{"formula": "strontium chromium uranium nitride SrCrU2N5", "sg": "Immm", "xc": "r²SCAN", "largest atomic moment [μB]": 1.87, "magnetisation [T]": 0.00, "lead of parallel spins over the best other order [meV per magnetic atom]": -36}
{"formula": "palmierite-type Ba3Nb2O8", "sg": "R-3m", "case": "compare: mixture", "xc": "GGA-PBEsol", "volume in PBEsol [Å³ per atom]": 16.98, "formation energy in PBEsol [eV per atom]": -2.955, "lab value": "volume = 17.29 Å³/atom (diffraction)"}
{"formula": "Lu2Pt3Ge", "sg": "P63/mmc", "xc": "r²SCAN", "density [g/cm³]": 15.66, "energy above competing phases [meV/atom]": 69, "cohesive energy [eV/atom]": 6.06, "states at Fermi level [per eV per atom]": 0.24}
{"formula": "F1 O2 Os1", "sg": "C2221", "xc": "r²SCAN", "density [g/cm³]": 8.85, "energy above competing phases [meV/atom]": 37, "cohesive energy [eV/atom]": 5.00, "states at Fermi level [per eV per atom]": 0.10}
{"formula": "radium osmium oxide RaOs2O6", "sg": "P4/m", "xc": "r²SCAN", "density [g/cm³]": 9.90, "energy above competing phases [meV/atom]": 82, "cohesive energy [eV/atom]": 5.44, "states at Fermi level [per eV per atom]": 0.36}
{"formula": "iron beryllium silicide FeBe2Si2", "sg": "C2/m", "xc": "r²SCAN", "energy of formation [eV/atom]": 0.19}
{"formula": "AgPbI3", "sg": "R-3", "xc": "r²SCAN+rVV10", "bulk modulus [GPa]": 17}
{"formula": "In(OH)2F", "sg": "Cc", "xc": "r²SCAN+rVV10", "energy of formation [eV/atom]": -1.71}
{"formula": "CuTiF7", "sg": "Imma", "xc": "r²SCAN", "net moment [μB/atom]": 0.00}
{"formula": "YPtBr", "sg": "P4/nmm", "xc": "r²SCAN+rVV10", "net moment [μB/atom]": 0.00}
{"formula": "sodium nickel cobalt oxide Na2Ni5Co2O14", "sg": "P-3", "xc": "r²SCAN+rVV10", "volume [Å³/atom]": 9.8}
{"formula": "N4 O1 Sn2 Zn3", "sg": "Cc", "xc": "HSE", "calculated least direct gap [eV]": 1.26}
{"formula": "B5 H9", "sg": "I4mm", "xc": "r²SCAN+D4", "density [g/cm³]": 0.81, "lab value": "density = 0.76 g/cm³ (tetragonal, single crystal)"}
{"formula": "Br1 F1 Pb1", "sg": "P4/nmm", "xc": "DD-RSH-CAM with spin-orbit coupling", "calculated excess of the least direct gap over the band gap by DD-RSH-CAM [eV]": 0.00}
{"formula": "KAsSeS", "sg": "P1", "xc": "rev-vdW-DF2", "net moment [μB/atom]": 0.00}
{"formula": "intermetallic CeMg8Zn", "sg": "C2/m", "xc": "r²SCAN", "volume [Å³/atom]": 22.5}